Simulation summary

sodium indate (NaInO2) [No. 166], -0.8% uniaxial strain parallel to [1-100] | HSE06 | calculated energy band gap 3.59 eV; vs experiment: unstrained NaInO2 (rhombohedral delafossite, R-3m): band gap 3.9 eV (powder, diffuse reflectance spectroscopy)
Ti2ZrRuN4 [No. 187], at 3 GPa | HSE06 | calculated energy band gap 0.00 eV
GaAl4N2P3 [No. 119], +1% uniaxial strain parallel to [001] | HSE06 | calculated energy band gap 0.54 eV
ScZnBi [No. 139], constrained to the TiZnBi lattice | r2SCAN-L | calculated energy band gap 0.00 eV
A15 Cr3Ge, +1% uniaxial strain parallel to [111] | mBEEF | calculated energy band gap 0.00 eV; vs experiment: unstrained Cr3Ge (A15, Pm-3n): band gap 0 eV (a metal, no gap)
NaBaTiBiO6 [No. 216], biaxially strained by -0.5% in the (001) plane | DD-RSH-CAM | calculated energy band gap 3.25 eV
carbon dioxide (CO2) [No. 64] | HSE06 | calculated energy band gap 8.44 eV
LuCuSSe [No. 12] | HSE06 | calculated energy band gap 2.07 eV
Zn5S4Te [No. 82] | PBEsol | calculated energy band gap 1.78 eV
Sb7O5F11 [C2] | HSE06 | calculated energy band gap 4.76 eV
FeNb2S6 [No. 8], -0.8% uniaxial strain parallel to [010] | HSE06+D3 | calculated energy band gap 1.81 eV
delafossite AgInO2 [R-3m] | HSE06 | calculated energy band gap 1.64 eV; vs experiment: optical gap 1.9 eV (optical onset)